Calculated properties

PBEsol run on Li2MgMn3O8 (R-3m), -1.2% uniaxial strain along [0001] finished: calculated electronic band gap = 0.72 eV
PBE run on orthorhombic CuGaSSe (Pmm2), (001) in-plane biaxial strain of -1% (remark: doubtful: the gap is so narrow that the bands may be crossed or inverted) finished: calculated electronic band gap = 0.06 eV [experimental value: unstrained CuGaSSe (I-42d): band gap 2.08 eV (experimental value quoted from Samanta)]